First-principles data

Sr3Ta4O12F2 [R-3m] by HSE06 -> volume 14.0 Å³ per atom
Sc2Ge2O7 [Fd-3m] by r²SCAN+rVV10 -> volume 10.0 Å³ per atom
triclinic Mo$_{8}$CdCa$_{7}$Ba$_{8}$F$_{56}$ [P1] by r²SCAN+U -> volume 15.1 Å³ per atom
Zr3AlC2 MAX phase [P63/mmc] by r²SCAN -> volume 16.0 Å³ per atom
monoclinic VIr$_{2}$Al$_{8}$ intermetallic [C2/m] by r²SCAN -> volume 14.3 Å³ per atom
TaV2Te6 [C2/m] by r²SCAN+rVV10 -> volume 26.3 Å³ per atom
tetragonal Ni$_{4}$Ru$_{3}$ intermetallic [I4/mmm] by r²SCAN -> volume 11.9 Å³ per atom
cubic Na$_{2}$MoO$_{4}$ (sodium molybdate) [Fd$\bar{3}$m] by r²SCAN -> volume 13.3 Å³ per atom [lab value: volume 13.50 Å³/atom (298 K, diffraction)]
tetragonal Gd$_{2}$Ni$_{2}$Zn intermetallic [P4/mbm] by r²SCAN -> volume 19.0 Å³ per atom
cubic Ta$_{2}$ReTc intermetallic [Fm$\bar{3}$m] by r²SCAN -> volume 16.1 Å³ per atom
tetragonal thorium cobalt germanide (ThCo$_{2}$Ge$_{2}$) [I4/mmm] by r²SCAN -> volume 16.7 Å³ per atom
rhombohedral Ti$_{6}$GeN [R$\bar{3}$m] by r²SCAN -> volume 15.2 Å³ per atom
tetragonal Ba$_{3}$OTe$_{2}$ [P4/nmm] by r²SCAN+rVV10 -> volume 38.6 Å³ per atom
tetragonal CaEu$_{2}$Zn intermetallic [P4/mmm] by r²SCAN+rVV10 -> volume 33.4 Å³ per atom
LiAg7Cd4Ge4S16 [P1] by r²SCANh -> volume 22.8 Å³ per atom
spinel Rh$_{2}$CdO$_{4}$ by r²SCAN+rVV10 -> volume 12.0 Å³ per atom